Computed values

* ilmenite magnesium titanate: r²SCAN+D4, under hydrostatic pressure incompressibility 179 GPa; vs expt.: bulk modulus = 161 GPa (single crystal, high-pressure single-crystal X-ray diffraction)
* monoclinic Ni$_{3}$Sn$_{4}$ (C2/m, no. 12): HSEsol cell volume per atom 17.0 Å^3/atom; vs expt.: volume = 17.86 Å³/atom (diffraction)
* ZrIr (Pm-3m): DFT-PBEsol net magnetic moment μ 0.00 μB/atom
* theta-copper dialuminide: HSE06+D3 cell volume per atom 14.0 Å^3/atom; vs expt.: volume = 14.96 Å³/atom (diffraction)